formula & symmetry & system & method & remark & result & measured \\
\hline
Sn$_{2}$Mn$_{2}$Yb & I4/mmm & keeping the YbMn$_{2}$Ge$_{2}$ lattice & DFT-PBEsol & - & mean distance to the nearest neighbour 2.524 Å; mean distance from the Sn site to its 5 nearest neighbours 2.424 Å & - \\
MoW$_{4}$Nb$_{3}$ & P4/mmm & under uniaxial strain of -3% in the [110] direction & SCAN+rVV10 & doubtful & refractive index at 589 nm 3.300 & - \\
PdSr$_{2}$H$_{4}$ & I4/mmm & keeping the Ca$_{2}$PdH$_{4}$ lattice & SOGGA11 & - & elastic constant C33 96.03 GPa; elastic constant C44 31.52 GPa; Poisson's ratio (Hill average) 0.291; longitudinal speed of sound in a polycrystal 4.552 km/s; transverse speed of sound in a polycrystal 2.471 km/s; elastic Debye temperature 348.5 K & - \\
ScNi4Cu & F-43m & - & OFR2 & - & formation energy -0.31 eV/atom & - \\
In$_{2}$NaBr$_{3}$ & Immm & Immm ordering & DFT-PBEsol & doubtful: it relaxed to a cell whose proportions differ from the given one's by over 8% & volume 31.6 Å³/atom & - \\
Co$_{2}$La$_{2}$Mg & Cmmm & under uniaxial strain of -1.2% in the [001] direction & SevenNet-l3i5 (machine-learned potential) & - & energy relative to the unstrained cell 0.427 meV/atom; uniaxial stress, positive in tension -0.478 GPa & - \\
NdRh6Ge4 & P-6m2 & at 16 GPa & DFT-r2SCAN & - & lattice constant a 7.001 Å; lattice constant c 3.772 Å; density 10.91 g/cm³; mean distance to the nearest neighbour 2.477 Å; shortest distance from Ge to its first shell of neighbours 2.418 Å; longest distance from Ge to its first shell of neighbours 2.490 Å & NdRh6Ge4 (P-6m2) at ambient pressure: a = 7.144 Å (single crystal, single-crystal X-ray diffraction) \\
BaSr4Ca & Amm2 & - & DFT-r2SCAN & - & formation energy 0.02 eV/atom & - \\
scheelite-type ReRbO$_{4}$ & - & biaxial ε$_{∥}$ = +1%, (100) plane & PBEsol0 & - & calculated smallest direct gap 6.443 eV & - \\
Be$_{2}$Mg$_{3}$Se$_{4}$Te & R3m & - & PET-OMat-S (machine-learned potential) & - & lowest optical phonon at the zone centre (negative if imaginary) 33.17 cm⁻¹ & - \\
O & P4$_{1}$2$_{1}$2 & pressurized to 4 GPa & LC-ωPBE & - & largest spin moment on one atom 0.826 μB & - \\
Mn$_{3}$Si & Pm$\bar{3}$n & - & HISS & - & net magnetic moment 3.12 μB/atom & - \\